DFT results

Sr3ThN3 [Pm-3m] by r²SCAN -> density 6.14 g/cm³, energy above competing phases 150 meV/atom, cohesive energy 4.69 eV/atom, states at Fermi level 0.08 per eV per atom
LiScO$_{2}$ [I4$_{1}$/amd, #141] by BEEF-vdW -> volume 10.4 Å³/atom
YMgCu$_{4}$ [F$\bar{4}$3m, #216] by r²SCAN -> density 6.62 g/cm³, energy above competing phases -39 meV/atom, states at Fermi level 0.39 per eV per atom
BaIrSi [P4/nmm] by GGA-PBE -> net moment 0.00 μB/atom
half-Heusler NaZnAs by r²SCAN+rVV10 -> volume 20.1 Å³/atom
Ti$_{6}$Ga$_{2}$C$_{5}$ [P$\bar{3}$m1, #164] by two-component LDA -> positron lifetime in the perfect crystal 177 ps
TiCuSn(10$\bar{1}$2) surface [P6$_{3}$mc, #186] by r²SCAN -> surface energy 1.33 J/m2
CuSbI [P-3m1] by r²SCAN+D4 -> energy of formation -0.09 eV/atom
WAs$_{2}$ [C2/m, #12] by GGA-PBEsol -> energy of formation -0.12 eV/atom
Bi$_{3}$Rh$_{3}$W$_{5}$O$_{24}$ [P1, #1] by r²SCAN -> energy of formation -1.78 eV/atom
ErCuH [R-3m] by r²SCAN -> energy of formation -0.39 eV/atom
NaYTiO$_{4}$ [P4/nmm, #129] by r²SCAN+rVV10 -> energy of formation -3.29 eV/atom
LiPt(110) surface [Pm$\bar{3}$m, #221] by r²SCAN+rVV10 -> work function 4.16 eV
BaAgAs [P$\bar{6}$m2, #187] by r²SCAN -> energy of formation -0.92 eV/atom
CdS/GaAs (anion first, ε = +2.5% in GaAs) by r²SCAN (remark: positive if it keeps its carrier in the second material) -> valence band offset 0.854 eV, conduction band offset 0.201 eV
CsLaTe2 [R-3m] by r²SCAN+rVV10 -> density 5.10 g/cm³, energy above competing phases -110 meV/atom, cohesive energy 4.26 eV/atom
GaAs strained by −1.2% and capped with Si$_{5}$Ge$_{3}$, cation layer first by LDA (remark: positive if it keeps its carrier in the second material) -> valence band offset -0.356 eV, conduction band offset 0.363 eV
PdSe [R-3m] by r²SCAN+rVV10 -> volume 19.3 Å³/atom; vs experiment: PdSe (P42/mbc): volume = 19.50 Å³/atom (153 K, diffraction)
CsRu$_{2}$P$_{2}$ [Amm2, #38] by r²SCAN+rVV10 -> volume 23.9 Å³/atom
YPb$_{3}$(221) surface [Pm$\bar{3}$m, #221] by GGA-PBE -> work function 3.65 eV
InAsO$_{4}$ [P2$_{1}$/c, #14] by HSE -> computed band gap 2.57 eV
CaPdSi$_{3}$(100) surface [I4mm, #107] by r²SCAN -> surface energy 0.88 J/m2
Ta$_{2}$NbCl$_{7}$ [I4/m, #87] by r²SCAN+rVV10 -> net moment 0.00 μB/atom
chalcopyrite CuGaTe$_{2}$ by HSE -> computed band gap 1.39 eV; vs experiment: band gap = 1.18 eV (chalcopyrite)